Simulation summary

With DFT-r2SCAN, we obtain for BaSrHfTiO6 in Cm (-1% uniaxial strain along [001]) a V/N of 13 A^3/atom.
With DFT-r2SCAN, we obtain for NbVN₂ in P6̄m2, #187 an electronic density of states near the Fermi level (within about 0.4 eV) of 0.142 states/eV per atom and an energy relative to the Pmm2 ordering of 0.012 meV/atom.
Calculations on hexagonal lithium antimonide with DFT (LDA) yield a V/N of 18 A^3/atom. In the lab, it shows a volume of 19.88 Å³/atom (diffraction).
Calculations on AuCuSn₂ in P3̄m1, #164 with PET-OMAD-S (machine-learned potential) yield a lowest optical phonon frequency at Γ (imaginary shown as negative) of 81.39 cm^-1.
With DFT-PBEsol, we obtain for CdHgSSe in Pmm2 a formation energy per atom of -0.4 eV atom⁻¹.
Calculations on manganese disilicide (MnSi₂) in Fm3̄m, #225 with SevenNet-l3i5 (machine-learned potential) yield a lowest optical phonon frequency at Γ (imaginary shown as negative) of 238.0 cm^-1.
Calculations on cubic Ba2BiTaO6 in Fm-3m (+1% biaxial strain in the (110) plane) with DFT-PBEsol yield a density of 7.891 g/cm^3, an avg. NN distance rNN of 2.226 Å, a shortest Bi–X distance (X in the first shell) of 2.310 Å, a maximum first-shell bond length around bismuth of 2.338 Å and a lattice strain perpendicular to the (110) planes of -0.949 %.
With vdW-DF2, we obtain for Cd2SeTe in R3m a V/N of 36 A^3/atom.